DFT results

[OFR2] CaI2 (P-3m1): a-axis lattice constant = 4.437 Å, c-axis lattice parameter = 7.015 Å; vs observed: a = 4.49, c = 6.97 Å (CdI2 type (C6))
[RPBE] SbF₃ (#40): a-axis lattice constant = 7.391 Å, unit-cell edge length b = 8.726 Å, c-axis lattice parameter = 5.651 Å; vs observed: a = 7.26, b = 7.46, c = 4.95 Å (diffraction, on the paper's own axes)
[vdW-DF2] Ti2InC (P63/mmc): a-axis lattice constant = 3.211 Å, c-axis lattice parameter = 14.411 Å; vs observed: a = 3.133, c = 14.1 Å (211 MAX phase, hexagonal, powder, 300 K, synchrotron XRD)
[AM05] Cr₅Ge₃ (#140): a-axis lattice constant = 9.188 Å, c-axis lattice parameter = 4.637 Å; vs observed: a = 9.41, c = 4.783 Å (D8_m (W5Si3 type))
[r2SCAN+D3] KZn4(BO3)3 (P2/c): a-axis lattice constant = 6.831 Å, unit-cell edge length b = 4.979 Å, c-axis lattice parameter = 12.380 Å, angle between the a and c axes = 91.96 degrees
[vdW-DF-cx] rock salt KBr (#225): a-axis lattice constant = 6.601 Å; vs observed: a = 6.59 Å (rock salt, single crystal, X-ray diffraction)
[BEEF-vdW] rhombohedral S (#148): a-axis lattice constant = 11.420 Å, c-axis lattice parameter = 4.742 Å; vs observed: a = 10.818, c = 4.28 Å (rhombohedral S6, hexagonal axes)
[HSEsol] CdSiO₃ (#14): a-axis lattice constant = 6.926 Å, unit-cell edge length b = 7.229 Å, c-axis lattice parameter = 14.973 Å, angle between the a and c axes = 94.95 degrees; vs observed: a = 6.946, b = 7.256, c = 15.07 Å (on the paper's own axes)
[DFT (r2SCAN)] CaO: a-axis lattice constant = 4.792 Å; vs observed: a = 4.8 Å (sodium chloride structure, 298 K)
[BLYP] HgF (#139): a-axis lattice constant = 4.028 Å, c-axis lattice parameter = 10.947 Å; vs observed: a = 3.66, c = 10.9 Å (calomel type (D3_1))
[rev-vdW-DF2] YNiGe₃ (#65): a-axis lattice constant = 4.084 Å, unit-cell edge length b = 21.564 Å, c-axis lattice parameter = 4.071 Å; vs observed: a = 4.06, b = 21.529, c = 4.063 Å (SmNiGe3-type orthorhombic, powder XRD, on the paper's own axes)
[DFT-PBEsol] CaC₂ (#139): a-axis lattice constant = 3.820 Å, c-axis lattice parameter = 6.338 Å; vs observed: a = 3.88, c = 6.37 Å (CaC2 I, tI6)
[DFT (r2SCAN)] hcp Gd: a-axis lattice constant = 3.639 Å, c-axis lattice parameter = 5.908 Å; vs observed: a = 3.634, c = 5.781 Å (α, hP2, 298 K)
[DFT (r2SCAN)] LaNiO2 (P4/mmm): a-axis lattice constant = 3.957 Å, c-axis lattice parameter = 3.356 Å; vs observed: a = 3.958, c = 3.363 Å (infinite-layer tetragonal, 300 K, powder XRD)
[LAK] Ca₁₂Al₁₄O₃₃ (#82): a-axis lattice constant = 12.037 Å, c-axis lattice parameter = 11.935 Å
[HSE06+D3] Rh (Fm-3m): a-axis lattice constant = 3.735 Å; vs observed: a = 3.8 Å (cubic close packed, electrolytically deposited)
[optB88-vdW] half-Heusler DyNiSb: a-axis lattice constant = 6.340 Å; vs observed: a = 6.298 Å (MgAgAs type (half-Heusler))
[B3LYP] RbBiGeS₄ (#14) (remark: it relaxed far from the starting structure): a-axis lattice constant = 6.909 Å, unit-cell edge length b = 7.481 Å, c-axis lattice parameter = 18.422 Å, angle between the a and c axes = 106.13 degrees
[DFT-PBEsol] B2 ZrIr: a-axis lattice constant = 3.268 Å; vs observed: a = 3.318 Å (diffraction)
[OFR2] HoIr (#221): a-axis lattice constant = 3.368 Å; vs observed: a = 3.383 Å (diffraction)
[DFT-PBEsol] Ni2P (P-62m): a-axis lattice constant = 5.802 Å, c-axis lattice parameter = 3.321 Å; vs observed: a = 5.85, c = 3.37 Å (Fe2P type)
[DFT-PBE] Si: a-axis lattice constant = 5.470 Å; vs observed: a = 5.42 Å (298 K)
[DFT-PBEsol] Tl₄Ta₂S₁₁ (#2): a-axis lattice constant = 7.673 Å, unit-cell edge length b = 8.829 Å, c-axis lattice parameter = 13.176 Å, α = 73.12 degrees, angle between the a and c axes = 88.88 degrees, γ = 85.90 degrees
[OFR2] Fe3Al2Si4 (Cmcm): a-axis lattice constant = 3.624 Å, unit-cell edge length b = 12.123 Å, c-axis lattice parameter = 9.983 Å; vs observed: a = 3.669, b = 12.385, c = 10.147 Å (293 K, diffraction, on the paper's own axes)